First-principles data

When AgIn2AsS2 [I-4m2, no. 119] is calculated with HSE06, the volume is 26.1 Å³ per atom.

When CaAl2 (Fd-3m) is measured, the volume is 21.49 Å³/atom (diffraction). When C15 CaAl2 [Fd-3m] is calculated with PET-MAD-S 1.6 (machine-learned potential), the volume is 21.3 Å³ per atom.

We ran HSE06 on Ga3B2P5 [Imm2] (on the lattice of Ga3B2As5) and found that its calculated smallest direct gap is 1.829 eV.

We ran WC on LaInO3 [P63/mmc, no. 194] (biaxially strained by -2.4% in the (0001) plane) and found that its calculated band gap is 2.12 eV.

When KInTe2 [I-4m2, no. 119] is calculated with WC, the calculated band gap is 0.39 eV.

When BaCaSr4In2O2 [I4/mmm, no. 139] is calculated with r2SCAN (remark: doubtful: the cell and its end members may not have kept one structure), the energy of mixing from BaSr2InO and CaSr2InO in the P4/mmm structure is 12.83 meV/atom.

We ran r2SCAN on Cu2AuIn2 [P3m1, no. 156] (in the unit cell of Ni2AuIn2) and found that its resistivity times mean free path, ρλ (along c) is 15.12 10⁻¹⁶ Ω m².

When LiMoOsAl [F-43m, no. 216] (biaxially strained by -2.4% in the (001) plane) is calculated with MS0, the volume is 13.3 Å³ per atom.

We ran r2SCAN on ordered Si2.5Ge0.5P4 [Cc, no. 9] and found that its highest zone-centre vibration of the computed cell is 530.3 cm⁻¹ and its energy of mixing from Si3P4 and Ge3P4 in the P31c structure is 3.115 meV/atom.

When Mg2Cu3Ge [R-3m, no. 166] is calculated with r2SCAN, the resistivity times mean free path, ρλ (along c) is 12.35 10⁻¹⁶ Ω m².

We ran PET-OMAD-S (machine-learned potential) on Ti2TaMo3 [Cmmm, no. 65] ([100] axis strained uniaxially by +2%) and found that its energy relative to the unstrained cell is 1.448 meV/atom and its uniaxial stress, positive in tension is 1.543 GPa.

When WTiGe2 [P-6m2, no. 187] is calculated with PBEsol, the resistivity at 300 K is 16.2 μΩ cm.

When GaBNP [P3m1, no. 156] (6 GPa) is calculated with r2SCAN-L, the volume is 11.5 Å³ per atom.

When TiMn2Ga [Fm-3m, no. 225] (biaxially strained by +2.4% in the (001) plane) is calculated with PBEsol (remark: doubtful), the lowest optical phonon at the zone centre (negative if imaginary) is 200.9 cm⁻¹.

We ran BEEF-vdW on ordered Hf0.5Ti0.5Ge [R-3m, no. 166] and found that its formation energy is -0.47 eV per atom.

Measurements on Sr2OI2 (Ibam) find a volume of 31.09 Å³/atom (173 K, diffraction). When Sr2OI2 [Ibam, no. 72] is calculated with r2SCAN, the volume is 32.2 Å³ per atom.